DFT results

r2SCAN+SOC run on InZnAs2 (space group P2/m) finished: mean atomic volume = 21.6 A^3/atom
r2SCAN+rVV10 run on Hf3TaP4 (space group P3m1) finished: mean atomic volume = 17.3 A^3/atom
r2SCAN+rVV10 run on Mg2Al2Te4Se (space group P-3m1) finished: mean atomic volume = 28.4 A^3/atom
rSCAN run on Cd3Zr (space group No. 123) finished: mean atomic volume = 21.1 A^3/atom [observed: volume 20.99 Å³/atom (diffraction)]